Simulation summary

Formula & Symmetry & experiment & Method & Result \\
\hline
RbTlPbF4 & I4mm & - & r2SCAN meta-GGA & CBM effective mass 0.74 m_0 \\
Ag₂CuPdBr₆ & P1 & - & r2SCAN+rVV10 & magnetic moment 0.00 Bohr magnetons per atom \\
V5CrRu6 & Cmmm & - & r2SCAN meta-GGA & resistivity × MFP, worst axis 13.8 ×10⁻¹⁶ Ω m²; transport spin polarization -9 % \\
PtSeS & P21/m & - & r2SCAN+rVV10 & shear modulus of elasticity 31.3 GPa; E 76.7 GPa; Poisson's ratio (μ) 0.22; volumetric mass density 8.43 g/cm³; K 22.8 GPa; universal anisotropy index A^U 6.9 \\
C₁₇H₁₄O₂ & Cc & - & r2SCAN+rVV10 & theoretical VBM–CBM gap 2.08 eV \\
bismuth selenide & P2₁/m & Bi2Se3 (rhombohedral tetradymite, R-3m): bulk modulus 53 GPa (300 K, high-pressure powder XRD) & r2SCAN+rVV10 & bulk modulus 27 GPa \\
Ni₅B₃ & I4/mcm & - & r2SCAN meta-GGA & V/N 8.4 Å3/atom \\
AgBi(SO₄)₂ & R3̄ & - & r2SCAN meta-GGA & Vzz(S) -3.45 ×10²¹ V/m²; ηQ(S) 0.00; absolute value of eQV_zz/h at the sulfur nucleus 5.79 MHz; maximum sulfur nuclear quadrupole resonance (NQR) frequency 2.89 MHz \\
Ta4FeC2 & Cmcm & - & r2SCAN meta-GGA & mean Bader effective charge QB of Ta 1.34 e; mean Bader effective charge QB of Fe -1.27 e; mean Bader effective charge QB of C -2.04 e \\
KDyGe2O6 & C2/c & - & r2SCAN meta-GGA & m*h (6° off [101̄]) 3.7 m_0; b-axis hole mass mh,b 4.6 m_0; m*h (28° off [101]) 10 m_0 \\
Y₂HfRh₅Ga₂ & P4/mbm & - & r2SCAN meta-GGA & NN Rh–Ga separation 2.47 Å; NN Hf–Rh separation 2.78 Å; NN Y–Ga separation 2.83 Å \\
C₁₂H₁₄N₄ & P1̄ & - & r2SCAN+rVV10 & average volume of carbon atoms by Bader partitioning 8.6 Å3; average volume of hydrogen atoms by Bader partitioning 5.4 Å3; average volume of nitrogen atoms by Bader partitioning 14.2 Å3 \\